[PBEsol+D3(BJ)] villiaumite (NaF): volume per atom = 12 Å³/atom [experiment: volume = 12.49 Å³/atom (341 K, diffraction)]
[rev-vdW-DF2] Sn2SSe [Pmn21, No. 31]: computed band-gap energy = 0.6 eV
[DFT-LDA] SnAu3 [P-6m2, No. 187]: E_f = 0.1 eV atom⁻¹
[DFT (PBEsol)] Sn4Cu2AuCo [P2/m, No. 10], (001) plane strained biaxially by -2%: density of states N(E) averaged over approximately EF ± 0.2 eV = 0.500 states/eV per atom, strain energy per atom = 7.439 meV atom⁻¹, half-trace of the in-plane stress tensor (compression negative) = -2.989 GPa
[r²SCAN+D3(BJ)] HgBr [P63mc]: E_f = -0.2 eV atom⁻¹ [experiment: HgBr (I4/mmm): formation enthalpy = -24.7 kcal/mol (298 K)]
[DFT (PBEsol)] Ru2NbZrSi2 [Pm, No. 6], at 6 GPa: density of states N(E) averaged over approximately EF ± 0.4 eV = 0.612 states/eV per atom
[DFT (PBEsol)] IrPdNi2Si2Ge2 [Pm]: computed band-gap energy = 0.0 eV
[LDA (VWN)] InS [P63/mmc, No. 194], starting from the wurtzite structure: computed band-gap energy = 0.0 eV [experiment: InS (orthorhombic, Pnnm): band gap = 1.9 eV]
[r2SCAN meta-GGA] Mn2CoNi [Pmmm], at 8 GPa: computed band-gap energy = 0.0 eV
[DFT-LDA] Ga2Sc2YN5 [Imm2, No. 44]: frequency of the lowest Γ-point optical mode (negative values denote imaginary frequencies) = -140.6 1/cm
[DFT-LDA] Al5W [P6322, No. 182], +1.6% strain along the [0001] axis, no transverse cell relaxation: density of states N(E) averaged over approximately EF ± 0.4 eV = 0.184 states/eV per atom, strain energy per atom = 3.481 meV atom⁻¹, tension-positive uniaxial stress = 4.567 GPa
[DFT (PBEsol)] Fe2Si [P63/mmc]: density of states N(E) averaged over approximately EF ± 0.2 eV = 0.966 states/eV per atom, spin polarization near EF = -40.63 %, maximum local spin moment = 2.045 μ_B
[PET-OMat-S (machine-learned potential)] BiGa2N3 [P3m1] (remark: without LO-TO splitting): highest-frequency Γ mode without LO–TO splitting = 655 1/cm
[DFT (PBE)] In6Se7 [P21/m, No. 11], uniaxial [100] strain of +2%: strain energy per atom = 1.500 meV atom⁻¹, tension-positive uniaxial stress = 0.922 GPa
[DFT (PBE)] Mn2Pt2GaBi [R3m], no spin: volume per atom = 19 Å³/atom
[DFT (PBE)] NiSb2 [Pnnm, No. 58], (001) plane strained biaxially by -1.2%: maximum first-shell bond length around nickel = 2.590 angstrom, strain along the (001) plane normal = 1.018 %
[DFT (PBE)] cubic perovskite HfSrO3: νH = 0.246, polycrystalline longitudinal elastic wave velocity vl = 6.348 km s⁻¹, transverse acoustic velocity vT in polycrystalline form = 3.684 km s⁻¹, θD from the mean sound velocity = 502.9 K [experiment: HfSrO3 (orthorhombic perovskite, Pnma): longitudinal speed of sound = 6118 m/s (ceramic, 298 K, 91% dense, ultrasonic pulse-echo), transverse speed of sound = 3531 m/s (ceramic, 298 K, 91% dense, ultrasonic pulse-echo), Debye temperature = 490 K (ceramic, from elastic constants, 91% dense, ultrasonic pulse-echo)]
[rVV10] GeBi2Te4 [R3m], -1.5% biaxial strain in the (0001) plane: strain along the (0001) plane normal = 1.691 %
[PBE0@PBE] PbSnI6 [R3]: computed band-gap energy = 2.0 eV
[DFT (PBEsol)] Pb2SSe [P4/mmm, No. 123], +2% strain along the [001] axis, no transverse cell relaxation (remark: without LO-TO splitting): highest-frequency Γ mode without LO–TO splitting = 88 1/cm
[r²SCAN+D3(BJ)-ATM] NbSe2Br2 [C2/m]: hole effective mass (harmonic mean over directions) = 1.706 m0
[SevenNet-l3i5 (machine-learned potential)] Sn3TiS8 [R-3m, No. 166]: volume per atom = 24 Å³/atom
[AM05] SrHfTe6, sheet (remark: doubtful): work function = 5.0 eV
[DFT (PBEsol)] Al8O8TeSe3 [C2/m], at 2.5 GPa: maximum first-shell bond length around oxygen = 1.925 angstrom, ΔV/V0 = -1.958 %